Calculated properties

## O40 Pd1 Sn4 Ti15 (P-1, no. 2)
r2SCANh results
calculated Eg: 2.43 eV

## PtPbBi (P-62m)
r2SCAN results
volume: 24.6 Å3/atom

## Be3 Li1 Mg2 Sc1 Se10 Zn3 (Pm, no. 6), ion: Mn2+
a hybrid's calculation of manganese's light (HSE06 ΔSCF on r2SCAN+U's structure, scaled to measurement) results
Mn²⁺ emission energy: 1.76 eV

## Ga2 Se3 (P6_1, no. 169), (10-10) facet, slab: large
the study of adsorption in HSE06+D4 (starting from r2SCAN's structures) results
ΔE_ads(CO) at the HSE06-D4 level: -0.51 eV

## TaRu2 (Pnma)
r2SCAN results
net magnetic moment μ: 0.00 μB per atom

## C2 Hf1 Zr1 (P4/mmm, no. 123)
r2SCAN results
net magnetic moment μ: 0.00 μB per atom

## La1 O4 Ta1 (C2/c, no. 15)
HSEsol results
calculated minimum direct band gap: 5.76 eV
theoretical density: 7.93 g/cm³
ΔE vs. competing phases: 9 meV atom⁻¹

## Al1 Ge1 La1 O6 Sr1 (I-4, no. 82)
r2SCAN results
theoretical density: 6.40 g/cm³
cohesive energy per atom: 6.07 eV atom⁻¹